DFT results

r²SCAN gives tetragonal AlNbSc₂C (#123) a formation energy per atom of -0.57 eV per atom. GGA-PBEsol gives cubic AlYLaAg (#216) a min. optical phonon freq. at Γ (imag. as negative) of 63.45 1/cm. r²SCAN gives cubic GaNiFeMn (#216) an atomic volume of 11.7 Å^3/atom. GGA-PBEsol predicts that rhombohedral ZnCd₆Te₇ (#160) has a formation energy per atom of -0.37 eV per atom. r²SCAN gives xenotime-type lutetium(III) phosphate an atomic volume of 11.5 Å^3/atom. In the lab, it shows a volume of 11.45 Å³/atom (diffraction). r²SCAN predicts that Mo3Cu (P2/m) has a min. optical phonon freq. at Γ (imag. as negative) of 69.55 1/cm. HSE06 gives B1 aluminium nitride (-2.4% equibiaxial strain in (001)) a computed Eg of 5.99 eV. As measured, unstrained AlN (phase not stated) has a band gap of 6.2 eV (extrapolated to 0 K, Varshni fit). rMS-RPBEl predicts that orthorhombic Ga₃PdMg₂ (#25) (remark: doubtful: it includes the strain energy of another functional's geometry) has a formation energy per atom of -0.38 eV per atom. rev-vdW-DF2 predicts that cubic AgNi₇ (#225) has a magnetization M of 0.48 μB per atom. GGA-PBEsol gives rhombohedral PbGe₉ (#160) a formation energy per atom of 0.09 eV per atom. r2SCAN+rVV10 gives Ca2NiPtGa (Imm2) a formation energy per atom of -0.68 eV per atom. rVV10 predicts that monoclinic PbCl₄ (tetrachloroplumbane) (#15) has an atomic volume of 29.1 Å^3/atom. In the lab, it shows a volume of 30.40 Å³/atom (150 K, diffraction). LDA gives orthorhombic Al₆PAs₅ (#21) (-0.75% equibiaxial strain in (001)) a computed minimum direct energy gap of 1.395 eV. r²SCAN gives tetragonal CuY₂Mg (#99) an atomic volume of 24.4 Å^3/atom. GGA-PBEsol predicts that orthorhombic ordered Cs₀.₅Rb₀.₅I₀.₅Br₀.₅ (#44) has a static dielectric constant κ of 5.7. HISS predicts that rhombohedral Sc₂SbSe (#160) has a density of states N(E) averaged over approximately EF ± 0.2 eV of 0.582 states/eV per atom and a Fermi-surface average of vF of 3.424 10⁵ m/s.